| compound | space group | system | theory | remark | result | experiment |
|---|---|---|---|---|---|---|
| BaC2 | C2/m | on the lattice of CaC2 | r2SCAN meta-GGA | doubtful: a control may not isolate what it is meant to, or may not be quite as described | lowest zone-center optical phonon frequency (negative if imaginary) 39.43 1/cm; mean electronic dielectric constant ε_∞ 5.319 | - |
| CsKPbF6 | P3m1 | -3% biaxial strain in the (0001) plane | PBEsol+D3 | - | volume per atom 17.3 Å3/atom | - |
| Ni2B | I4/mcm | - | PET-OMAD-S (machine-learned potential) | - | volume per atom 8.5 Å3/atom | volume 8.82 Å³/atom (diffraction) |
| Na2MgH4 | I4/mmm | - | WC | doubtful | CBM effective mass 0.58 mₑ | - |
| SnGeSi | P-3m1 | - | PET-OMAD-S (machine-learned potential) | - | volume per atom 25.4 Å3/atom | - |
| NbO | Pm-3m | +2% biaxial strain in the (110) plane | r2SCAN+D3(BJ) | - | mean density of states in a window of roughly ±0.2 eV centred on E_F 0.351 states/eV per atom; strain energy E_s 14.91 meV/atom; mean biaxial stress (tension positive) 9.440 GPa | - |
| MgZnO2 | Pmmn | -1.5% biaxial strain in the (100) plane | rigid-ion Morse (force field) | - | volume per atom 9.1 Å3/atom | - |
| CuAu-ordered CuAlSe2 | P-4m2 | - | HSE06 hybrid DFT | - | calculated band-gap energy 1.92 eV | CuAlSe2 (I-42d): band gap 2.6 eV |
| CaAuCuGe2 | I-4m2 | - | r2SCAN meta-GGA | - | E_form -0.43 eV atom⁻¹ | - |
| Cd2Hg2Se3Te | P3m1 | - | r2SCAN meta-GGA | - | E_form -0.45 eV atom⁻¹ | - |
| Mg4RhPd2Au | R-3m | -2% uniaxial strain along [0001] | HISS+SOC | - | mean density of states in a window of roughly ±0.2 eV centred on E_F 0.350 states/eV per atom; strain energy E_s 3.587 meV/atom; tension-positive uniaxial stress -3.527 GPa | - |
| Cs2MnI5Br | I4mm | - | HSE06 hybrid DFT | - | largest atomic spin magnetic moment 3.934 Bohr magnetons | - |